First-principles data

- Sc₃Au₂Ga [No. 123]: OFR2 volume 18.8 Å³ per atom
- AuC₂N₃ [No. 63]: DFT (PBEsol) volume 14.3 Å³ per atom
- pseudobrookite Sc₂TiO₅, +0.8% biaxial strain in the (001) plane: r2SCAN meta-GGA volume 12.7 Å³ per atom
- CoNi₂InSb [No. 187], -1.5% uniaxial strain along [1-100]: DFT (PBEsol) volume 15.0 Å³ per atom
- C15 ZrCo₂: HSE06 hybrid DFT volume 13.2 Å³ per atom; vs experiment: volume = 13.89 Å³/atom (diffraction)
- MoCo₂Al [No. 225]: DFT (PBEsol) volume 12.3 Å³ per atom
- Ir₂InB [No. 63], -0.5% uniaxial strain along [010]: r2SCAN meta-GGA volume 13.8 Å³ per atom
- Mn4PdPt [Amm2]: MACE-MPA-0 (machine-learned potential) volume 13.6 Å³ per atom
- C₄H₆O₂ [No. 43], at 4 GPa: HSE06+D3 volume 7.7 Å³ per atom
- CaLaIrZn [Amm2], -0.75% uniaxial strain along [001]: HSEsol+SOC volume 24.1 Å³ per atom
- Cs4Pb4I3Cl9 [Pm], +1% biaxial strain in the (100) plane: r2SCAN meta-GGA volume 37.7 Å³ per atom
- K₃TeO₃F₃ [No. 146]: DFT (PBEsol) volume 17.2 Å³ per atom
- SnGeSi8 [Imm2], +1% uniaxial strain along [001]: PET-MAD-S 1.6 (machine-learned potential) volume 21.8 Å³ per atom
- AuSbTe [No. 12]: DFT (PBEsol) volume 27.7 Å³ per atom
- VCuO₂ [No. 194]: DFT (PBEsol) volume 9.9 Å³ per atom
- TaMn₂Ga [No. 123]: rMS-RPBEl volume 13.3 Å³ per atom